Task: estimate the GAM result for InAl$_{3}$P$_{2}$Bi$_{2}$ (Amm2).
Answer: formation energy 0.40 eV per atom

Task: estimate the MACE-MPA-0 (machine-learned potential) result for Pt$_{2}$Al (Cmc2$_{1}$).
Answer: formation energy -0.69 eV per atom
When Pt2Al (Pmma) is measured, the formation enthalpy is -264 kJ/mol (quoted from the de Boer 1988 and Pretorius 1991 compilations).

Task: estimate the DFT-HSE06 result for Ga$_{4}$C$_{2}$SSe (I-4) (remark: doubtful: it includes the strain energy of another functional's geometry).
Answer: formation energy -0.20 eV per atom

Task: estimate the AM05 result for HfCuCd (P4/nmm).
Answer: formation energy 0.15 eV per atom

Q: What does DFT-r2SCAN give for ZnCd$_{3}$O$_{4}$ (Pmmm)?
A: The formation energy is -1.28 eV per atom.

Task: estimate the TM result for Mg2Be2SSe3 (P3m1).
Answer: formation energy -1.00 eV per atom

Q: What does r²SCAN+D3(BJ)-ATM give for Ag3K2RbSb2 (R-3m, #166) (remark: doubtful: it includes the strain energy of another functional's geometry)?
A: The formation energy is -0.43 eV per atom.

Q: What does SevenNet-l3i5 (machine-learned potential) give for MgRh2CuB (P4/mmm)?
A: The formation energy is -0.35 eV per atom.

Q: What does DFT-r2SCAN give for Au2Pd2SnSb (R3m)?
A: The formation energy is -0.15 eV per atom.

Q: What does DFT-PBEsol give for Cs$_{3}$RbAg$_{2}$Bi$_{2}$ (Pm)?
A: The formation energy is -0.31 eV per atom.

Task: estimate the GAM result for CeAgGe (P6$_{3}$mc) (remark: doubtful: it relaxed to a cell whose proportions differ from the given one's by over 8%).
Answer: formation energy -0.39 eV per atom

Task: estimate the r²SCAN+D3(BJ) result for BaIn$_{2}$Sb (P4mm).
Answer: formation energy -0.64 eV per atom